Computed values

Calculations on rock-salt ZrC [Fm-3m] with RPBE+SOC yield a near-Fermi-level density of states (DOS, window half-width ≈ 0.2 eV) of 0.151 states/eV per atom and a mean Fermi speed of 5.374 10⁵ m/s.
Calculations on tetragonal Mg₄PbP₂As₂ [P4/mmm] with MACE-MPA-0 (machine-learned potential) yield a frequency of the lowest Γ-point optical mode (negative values denote imaginary frequencies) of -75.52 1/cm.
Calculations on B2 RuAl with DFT (LDA) yield an E_f of -0.7 eV atom⁻¹. Measurements on it find a formation enthalpy of -109 kJ/mol (calorimetry).
Calculations on In2PAs [Cm] (-1% uniaxial strain along [100]) with DFT (LDA) yield an E_strain of 0.660 meV/atom and a uniaxial normal stress (compression negative) of -0.806 GPa.
Calculations on PbGe3Se4 [Cm] (+1% biaxial strain in the (010) plane) with hybrid DFT (HSE06) yield a calculated bandgap of 0.5 eV.
With PET-OMAD-S+D3(BJ) (machine-learned potential), we obtain for In2Al2S5O [C2] (-2% uniaxial strain along [100]) an E_strain of 2.339 meV/atom and a uniaxial normal stress (compression negative) of -2.188 GPa.
With MACE-MPA-0 (machine-learned potential), we obtain for hexagonal Ca₃ZrCAs₂ [P-6m2] an average volume per atom of 26 Å3/atom.
With DFT (PBE), we obtain for CsCl-type RbBr [Pm-3m] ([110] axis strained uniaxially by +2.25%) a calculated smallest direct gap of 4.025 eV. Experiment gives unstrained RbBr (rocksalt, Fm-3m) a band gap of 7.4 eV.
With DFT (PBE), we obtain for hcp Zr (+2% equibiaxial strain in (10-10)) an average volume per atom of 24 Å3/atom. As measured, unstrained Zr (P63/mmc) has a volume of 23.28 Å³/atom (diffraction).
Calculations on orthorhombic KBiHf₂O₆ [Amm2] with DFT (PBE) yield a calculated bandgap of 3.6 eV.
Calculations on monoclinic Ga₇P₄Sb₃ [Cm] with PET-MAD-S 1.6 (machine-learned potential) yield a frequency of the lowest Γ-point optical mode (negative values denote imaginary frequencies) of 55.94 1/cm.
With SevenNet-l3i5 (machine-learned potential), we obtain for tetragonal Mg₄ScNbO₈ [I-4] a Hill shear modulus of 29.04 GPa, a VRH Young's modulus of 78.08 GPa, a C11 of 105.3 GPa, a C12 of 71.89 GPa, a C13 of 71.99 GPa and a C33 of 110.6 GPa.
With DFT (LDA), we obtain for hexagonal HfMoS₄ [P-6m2] (remark: doubtful) a near-Fermi-level density of states (DOS, window half-width ≈ 0.2 eV) of 0.148 states/eV per atom.
Calculations on tetragonal ordered Sn₀.₅Ge₀.₅S [P4/mmm] with DFT (PBEsol) yield a volumetric mass density of 4.935 g cm⁻³, a mean nearest-neighbor separation of 2.778 angstrom, an a of 3.933 angstrom, a cell length c of 5.556 angstrom and an average S-site bond length (6 nearest neighbors) of 2.780 angstrom.
Calculations on trigonal Ru₆Ir [P-3m1] with DFT (PBEsol) yield an E_f of 0.0 eV atom⁻¹.
With HSE06@PBE, we obtain for tetragonal AlPO₄ [I-4] a calculated bandgap of 7.7 eV. Measurements on AlPO4 (phase not stated) find an optical gap of 8.1 eV.
Calculations on orthorhombic ordered Ge₀.₅Si₀.₅O₂ [Cmmm] (+1.5% shear deformation between [010] and [100]) with DFT (PBE) yield a frequency of the lowest Γ-point optical mode (negative values denote imaginary frequencies) of 186.0 1/cm and an ε∞ (isotropic average) of 3.943.
With DFT (PBE), we obtain for monoclinic Al₁₂As₉SbP₂ [Pm] an a of 7.014 angstrom, a b-axis lattice constant of 8.112 angstrom, a cell length c of 9.922 angstrom, a volumetric mass density of 3.476 g cm⁻³, a mean nearest-neighbor separation of 2.453 angstrom and a cell angle beta (conventional cell) of 90.07 °.
Calculations on tetragonal HfS₂ [P4₂/nmc] with GLLB-SC yield a calculated smallest direct gap of 1.788 eV.
With PET-MAD-S 1.6 (machine-learned potential), we obtain for tetragonal ordered BaZr₀.₅Ti₀.₅O₃ [P4mm] (starting from the monoclinic Cm structure) an average volume per atom of 14 Å3/atom.
With rSCAN, we obtain for TaNb4P5 [Amm2] a near-Fermi-level density of states (DOS, window half-width ≈ 0.2 eV) of 0.197 states/eV per atom.
With DFT (r2SCAN), we obtain for tetragonal SrPbTi₂O₆ [P4/mmm] (at 3 GPa) (remark: doubtful) a hole eff. mass (directional harmonic avg.) of 1.394 m0.
Calculations on hcp Tm [P63/mmc] (+3% biaxial strain in the (0001) plane) with DFT (PBE) yield a total magnetic moment per atom of 1.1 Bohr magnetons per atom. In experiments on unstrained Tm (P63/mmc), the saturation moment per atom is 7.12 μB (observed saturation moment).
With DFT (LDA), we obtain for tetragonal CaSnZnO₃ [P4mm] (at 4 GPa) a calculated smallest direct gap of 0.583 eV.